Ga4P3As (R-3m), on the lattice of In4P3As
functional: DFT-PBEsol
electronic density of states near the Fermi level (within about 0.2 eV): 0.504 states/eV per atom

Zn₂AuCa₂ (Immm, #71)
functional: PET-OMat-S (machine-learned potential)
remark: without LO-TO splitting
highest phonon wavenumber at q = 0 (without LO–TO splitting): 194 1/cm

WFe₃V₄ (Im3̄m, #229)
functional: DFT-PBEsol
magnetization M: 0.19 Bohr magnetons per atom

Ca₃At₂I₄ (P1̄, #2)
functional: PET-MAD-S 1.6+D3(BJ) (machine-learned potential)
mean atomic volume: 41.2 Å^3/atom

BeNaP (P6̄m2, #187)
functional: TPSSh
calculated direct band gap: 2.273 eV

In₂Ag₂SeS₃ (C2, #5)
functional: DFT-r2SCAN
Se–neighbour distance averaged over the 4 closest atoms: 2.638 Å
S–neighbour distance averaged over the 4 closest atoms: 2.521 Å

Mg2CuInSe4 (I-42m)
functional: DFT-r2SCAN
remark: without LO-TO splitting
highest phonon wavenumber at q = 0 (without LO–TO splitting): 294 1/cm

PtAl4Si (R-3m)
functional: PET-OMAD-S (machine-learned potential)
bulk modulus: 100 GPa

3C-AlN, pressure: 8 GPa
functional: DFT (LDA)
mean atomic volume: 9.9 Å^3/atom
measured: AlN (P63mc) at ambient pressure: volume 10.43 Å³/atom (diffraction)

Pd₂NiNb₃Ti₆ (Cmmm, #65)
functional: DFT-r2SCAN
Ni–neighbour distance averaged over the 8 closest atoms: 2.708 Å

RhIrMo₂ (Pmm2, #25)
functional: DFT-PBEsol
remark: without LO-TO splitting
highest phonon wavenumber at q = 0 (without LO–TO splitting): 228 1/cm

Cs2AlGaF8 (I4/mmm)
functional: DFT-r2SCAN
ΔEf: -3.34 eV/atom

InCdPSe (R3m, #160)
functional: PET-OMAD-S (machine-learned potential)
C44: 19.50 GPa
polycrystalline Poisson's ratio ν (Hill average): 0.322
isotropic aggregate VP: 4.096 km/s
isotropic aggregate VS: 2.098 km/s
Debye temperature from elastic constants: 234.1 K

SrN₃F (P2₁/m, #11)
functional: DFT-PBEsol
εs: 7.1

FeSi-type CoSi, uniaxial strain ε = +1.5% along [111]
functional: WC
E_strained − E_unstrained: 2.251 meV per atom
σ (uniaxial, tension positive): 4.617 GPa

AuAgPt₂ (P2/m, #10)
functional: DFT-r2SCAN
lowest zone-center optical phonon frequency (negative if imaginary): 66.32 1/cm

Al₂MoTi₃ (P4/mmm, #123)
functional: DFT-r2SCAN
mean atomic volume: 16.1 Å^3/atom

NbZr₂C₃ (I4/mmm, #139)
functional: DFT-HSE06
electronic density of states near the Fermi level (within about 0.2 eV): 0.206 states/eV per atom

ScNi5 (F-43m), +1.6% biaxial strain in the (111) plane
functional: PET-OMAD-S (machine-learned potential)
mean atomic volume: 12.1 Å^3/atom
measured: unstrained ScNi5 (P6/mmm): volume 12.34 Å³/atom (diffraction)

AlNiPtCo₂Si (I2₁2₁2₁, #24)
functional: LAK
electronic density of states near the Fermi level (within about 0.4 eV): 0.757 states/eV per atom

AlCuPtAg (Pmmm, #47)
functional: r2SCAN+SOC
remark: doubtful: the cell and its end members may not have kept one structure
energy relative to the composition-weighted average of Pt₂CuAl and Ag₂CuAl in their P4/mmm forms: 12.27 meV per atom

Cd4Br5Cl3 (Pm)
functional: r2SCAN+D4
mean atomic volume: 27.8 Å^3/atom

full-Heusler SnPd₂Sc
functional: DFT-HSE06
remark: doubtful: it includes the strain energy of another functional's geometry
ΔEf: -1.08 eV/atom

ZrHfGe₂O₈ (I4̄m2, #119), (100) plane strained biaxially by -0.8%
functional: DFT-PBEsol
lowest zone-center optical phonon frequency (negative if imaginary): 89.59 1/cm
mean phonon thermal conductivity κph at a temperature of 300 K: 11.94 W/m-K
300 K lattice thermal conductivity (LTC) transverse to the c axis: 11.31 W/m-K
c-axis lattice thermal conductivity at room temperature: 13.20 W/m-K
isotropic average of the lattice thermal conductivity tensor at room temperature in the absence of isotopic disorder: 12.04 W/m-K

AlZn₂Au₃ (Cmmm, #65)
functional: TASK
electronic density of states near the Fermi level (within about 0.2 eV): 0.214 states/eV per atom

Cu₈Pt₃Ni (P3̄m1, #164)
functional: DFT (LDA)
calculated electronic band gap: 0.00 eV

Zn₂Y₃Sr (P4/mmm, #123), constrained to the SrCa₃Zn₂ lattice
functional: DFT-HSE06
calculated electronic band gap: 0.00 eV

Sn₂Ca (Cmcm, #63)
functional: DFT-PBEsol
remark: without LO-TO splitting
highest phonon wavenumber at q = 0 (without LO–TO splitting): 203 1/cm

Sc2InAl2N5 (R-3m), at 4 GPa
functional: DFT-r2SCAN
calculated electronic band gap: 1.27 eV

RuHfY₄ (P4/mmm, #123)
functional: DFT (LDA)
mean atomic volume: 24.8 Å^3/atom

BN (Fmm2, #42), [001]–[010] shear strain: +1.8%
functional: GFN1-xTB (tight binding)
E_strained − E_unstrained: 0.008 meV per atom
shear stress τ: -0.003 GPa

Ga₂MgGeN₄ (I4̄, #82)
functional: DFT-PBEsol
remark: without LO-TO splitting
highest phonon wavenumber at q = 0 (without LO–TO splitting): 696 1/cm